Simulation summary

| crystal | symmetry | system | method | volume per atom [Å3/atom] | experimental value |
|---|---|---|---|---|---|
| In4ScAlAs5N | No. 156 | - | PBEsol | 24.9 | - |
| lithium indium telluride | No. 160 | under biaxial strain of +2% in the (0001) plane | PBEsol | 32.6 | - |
| TaNb4N5 | C2/m | - | PBEsol | 10.5 | - |
| In2GaAlO6 | No. 187 | under biaxial strain of +1% in the (0001) plane | PBEsol | 11.6 | - |
| V2CrTa3C6 | No. 12 | under biaxial strain of +2.4% in the (100) plane | PET-OMat-S (machine-learned potential) | 10.5 | - |
| Fe7Ni | No. 187 | - | PET-OMat-S (machine-learned potential) | 10.4 | - |
| Sc2GeSiO7 | Cm | - | SevenNet-l3i5 (machine-learned potential) | 12.3 | - |
| NaSbO3 | Cmcm | - | PBEsol | 11.6 | NaSbO3 (R-3): volume 12.92 Å³/atom (diffraction) |
| Sr2HfRuO6 | No. 12 | - | vdW-DF-C09 | 12.8 | - |
| Ba2ZrTiO6 | No. 123 | P = 4 GPa | CHGNet 0.3.0+D3(BJ) (machine-learned potential) | 13.7 | - |
| Pb4SiC3 | No. 156 | P = 4 GPa | LDA | 18.0 | - |
| CaHfNi2C2 | No. 115 | under biaxial strain of -3% in the (001) plane | LDA | 13.0 | - |
| hexagonal Na3Sb | P63/mmc | - | LDA | 27.4 | volume 29.48 Å³/atom (diffraction) |
| Ca3CTe | No. 221 | -2.25% [001] uniaxial strain | PET-MAD-S 1.6 (machine-learned potential) | 24.5 | - |
| SrAg2Sn2 | I4/mmm | - | PET-OMAD-S (machine-learned potential) | 24.8 | volume 25.58 Å³/atom (diffraction) |
| Nb4S3Se5 | No. 156 | under biaxial strain of -1.5% in the (0001) plane | GFN1-xTB (tight binding) | 16.3 | - |
| demicheleite-(Cl) (bismuth sulfide chloride) | - | - | r²SCAN+D3(BJ) | 25.7 | volume 25.33 Å³/atom (diffraction) |
| MgCd2Te3 | No. 119 | - | PBE+D3 | 34.9 | - |
| RuIr3O8 | No. 148 | under biaxial strain of +2% in the (11-20) plane | PBE | 10.2 | - |
| Sr2TiSnO6 | No. 25 | P = 7.5 GPa | r²SCAN+D3(BJ)-ATM | 12.1 | - |
| SnSi2O6 | No. 21 | - | PBEsol | 16.3 | - |
| beta-manganese pyrovanadate | - | -2.4% [010] uniaxial strain | PBE | 12.6 | unstrained Mn2V2O7 (C2/m): volume 12.85 Å³/atom (diffraction) |
| CdHg5Se6 | No. 1 | - | r²SCAN | 27.3 | - |
| InBAl2N4 | Pm | - | PET-OMat-S (machine-learned potential) | 10.6 | - |